{"compound": "CdTh3N", "space_group": "Pm-3m", "method": "DFT-r2SCAN", "density [g/cm³]": 10.89, "cohesive energy [eV/atom]": 5.45, "states at Fermi level [per eV per atom]": 0.931}
{"compound": "CdAu2La2Ca4", "space_group": "Immm", "method": "DFT-r2SCAN", "volume [Å³ per atom]": 32}
{"compound": "strontium metatantalate", "space_group": "P4/mmm", "system": "compare: structure", "method": "PBEsol against the same structure", "energy in PBEsol above the lower structure in its try's report [meV per atom]": 20}
{"compound": "VSnCl4", "space_group": "I212121", "method": "PBE+U", "density [g/cm³]": 2.82}
{"compound": "MgB2C2", "space_group": "P-3m1", "method": "DFT-r2SCAN", "formation energy [eV per atom]": 0.0}
{"compound": "IrRh6B3", "space_group": "P63mc", "method": "DFT-r2SCAN", "density [g/cm³]": 12.02, "energy above competing phases [meV/atom]": 40, "cohesive energy [eV/atom]": 6.08, "states at Fermi level [per eV per atom]": 0.86}
{"compound": "Ir3Ru3Th2B4", "space_group": "Cmmm", "method": "DFT-r2SCAN", "density [g/cm³]": 14.07, "energy above competing phases [meV/atom]": 10, "cohesive energy [eV/atom]": 7.10, "states at Fermi level [per eV per atom]": 0.31}
{"compound": "Mn7Co3O16", "space_group": "Pm", "method": "r2SCAN+U", "formation energy [eV per atom]": -1.8}
{"compound": "U5C2S2", "space_group": "R-3m", "method": "DFT-r2SCAN", "volume [Å³ per atom]": 18}
{"compound": "Mn2Co4SnSb", "space_group": "P4/mmm", "method": "DFT-PBE", "density [g/cm³]": 9.01, "energy above competing phases [meV/atom]": -5, "cohesive energy [eV/atom]": 4.30, "states at Fermi level [per eV per atom]": 0.24}
{"compound": "Ti2Bi", "space_group": "I4/mmm", "method": "DFT-r2SCAN", "net magnetic moment [μB per atom]": 0.0}
{"compound": "Co4MnP", "space_group": "P3m1", "method": "DFT-r2SCAN", "formation energy [eV per atom]": -0.2}
{"compound": "lithium fluoroborate", "space_group": "Cc", "method": "DFT-r2SCAN", "bulk modulus [GPa]": 5}
{"compound": "Pb2MgF6", "space_group": "C2/c", "method": "DD-RSH-CAM with spin-orbit coupling", "computed band gap [eV]": 7.6}
{"compound": "Cs2LiAlF6", "space_group": "R-3m", "method": "DFT-HSE06", "computed least direct gap [eV]": 9.62}
{"compound": "Zr4Ni5Sn4", "space_group": "P-43m", "method": "DFT-PBE", "net magnetic moment [μB per atom]": 0.0}
{"compound": "cobalt dichloride", "space_group": "P42/nmc", "method": "r2SCAN+U", "volume [Å³ per atom]": 25, "lab value": "CoCl2 (R-3m): volume 21.09 Å³/atom (diffraction)"}
{"compound": "TlO", "space_group": "P4mm", "method": "rev-vdW-DF2", "volume [Å³ per atom]": 21}
{"compound": "phosphorus(V) chloride", "space_group": "P-43m", "method": "rev-vdW-DF2", "net magnetic moment [μB per atom]": 0.0}
{"compound": "Cs2InGaCl6", "space_group": "Fm-3m", "method": "r2SCAN+rVV10", "density [g/cm³]": 3.63, "energy above competing phases [meV/atom]": 52, "cohesive energy [eV/atom]": 3.27}
{"compound": "NaMnCl4", "space_group": "R-3", "method": "PBEsol, on the structure from r2SCAN+U, of the electrons alone", "refractive index in PBEsol": 2.065, "birefringence in PBEsol": 0.003}
{"compound": "Ac6PtI10", "space_group": "P-1", "method": "r2SCAN+rVV10", "volume [Å³ per atom]": 46}
{"compound": "Cs2CoO3", "space_group": "C2/m", "method": "r2SCAN+U", "density [g/cm³]": 4.29, "energy above competing phases [meV/atom]": 68}
{"compound": "NiFe3", "space_group": "P4/mmm", "method": "DFT-r2SCAN", "largest atomic moment [μB]": 3.02, "magnetisation [T]": 2.33, "size of the spin polarisation at Fermi level [%]": 51}